DFT results

Calculations on TiOsFeAl (F-43m) (+2.4% equibiaxial strain in (001)) with DFT-HSE06 yield a calculated electronic band gap of 0.00 eV.
With DFT-PBEsol, we obtain for Co4Al3Ni (Immm) (same cell size and shape as Co4Pt3Ni) an electronic density of states near the Fermi level (within about 0.2 eV) of 1.232 states/eV per atom, a spin polarization near EF of -44.33 % and a largest atomic spin magnetic moment of 0.989 μ_B.
Calculations on Ca2Ta2O7 (Fd-3m) (-1.6% uniaxial strain along [111]) with DFT-r2SCAN yield a mean atomic volume of 12.9 Å³ per atom. Experimentally, unstrained Ca2Ta2O7 (Fd-3m) has a volume of 12.67 Å³/atom (diffraction).
Calculations on Mo3WS12 (Cm) with rev-vdW-DF2 yield an optical absorption threshold at 10 per micron of 1.271 eV, a spectral reflectance at 589 nm of 40.95 %, a real refractive index (589 nm) of 3.530, an Im(ñ) at 589 nm of 1.841, a real refractive index (193 nm) of 1.192 and an Im(ñ) at 193 nm of 1.541.
With DD-r2SCANH, we obtain for Na2ZnSiSe4 (I-42m) (same cell size and shape as Na2CdSiSe4) a calculated Eg^dir of 2.798 eV and a median optical transition energy E_med of 7.204 eV.
Calculations on alpha-CO (P2_13) with DD-RSH-CAM yield a calculated electronic band gap of 12.99 eV.
With DFT-r2SCAN, we obtain for Mg5Sn3 (P4/mmm) (same cell size and shape as Cd5Sn3) an electronic density of states near the Fermi level (within about 0.2 eV) of 0.423 states/eV per atom.
With CHGNet 0.3.0 (machine-learned potential), we obtain for Na3CrO4 (I-42m) a mean atomic volume of 14.4 Å³ per atom.
Calculations on FePd3 (P4/mmm) with PET-OMat-S (machine-learned potential) yield a mean atomic volume of 14.7 Å³ per atom.
Calculations on CsHgZnSe2 (Cmme) with MACE-MPA-0 (machine-learned potential) yield a mean atomic volume of 35.1 Å³ per atom.
Calculations on Ga5N2As2Sb (R3m) with r2SCAN+D3(BJ) (remark: doubtful: it includes the strain energy of another functional's geometry) yield a ΔHf of -0.08 eV/atom.
Calculations on V3CAs (Cmcm) with DFT-HSE06 yield an electronic density of states near the Fermi level (within about 0.2 eV) of 0.493 states/eV per atom.